Computed values

AlNbO6Sr2 (space group Fm-3m, No. 225) was studied in DFT-r2SCAN, where its high-frequency dielectric constant equals 4.24.
Within PBE0, wolframite-type MnMoO4 (space group P2/c) is found to have a high-frequency dielectric constant of 5.10.
Within DFT (LDA), N2O6Sr (space group Pa-3, No. 205) is found to have a high-frequency dielectric constant of 2.74. In the lab, it shows an electronic permittivity of 2.46.
BaGa2Ge2O8 (space group P21/c) was studied in DFT-PBE, where its high-frequency dielectric constant equals 3.07.
LiNb3O8 (space group P2_1/c, No. 14) was studied in DFT-PBE, where its high-frequency dielectric constant equals 5.50.
cubic CdIn2S4 (on the r2SCAN+D4 structure) was studied in DFT-r2SCAN, where its high-frequency dielectric constant equals 6.35. Experiment gives it an electronic permittivity of 6.5.
Ga5O12Y3 (space group Ia-3d, No. 230) was studied in DFT-PBE, where its high-frequency dielectric constant equals 4.18. Experiment gives Ga5O12Y3 (Ia-3d) an electronic permittivity of 3.72 (garnet).
Within PBE+D3, sphalerite TeZn is found to have a high-frequency dielectric constant of 8.88. When it is measured, the electronic permittivity is 7.3 (cubic, 300 K).
NaI (space group Fm-3m) (on the r2SCAN+rVV10 structure) was studied in r²SCAN+rVV10 with independent particles and G0W0's gap, where its high-frequency dielectric constant equals 3.06. In experiments on it, the electronic permittivity is 2.96.
Within r²SCAN+rVV10 with independent particles and r²SCAN+rVV10's gap, rhombohedral Bi2Te3 (space group R-3m, No. 166) (on the r2SCAN+rVV10 structure) is found to have a high-frequency dielectric constant of 26.5. Measurements on it find an electronic permittivity of 85 (in the basal plane).
Within DFT-r2SCAN, diamond (C) is found to have a high-frequency dielectric constant of 5.78. As measured, it has an electronic permittivity of 5.7.
Within B3LYP, AsKO5Ti (space group Pna2_1, No. 33) is found to have a high-frequency dielectric constant of 3.21.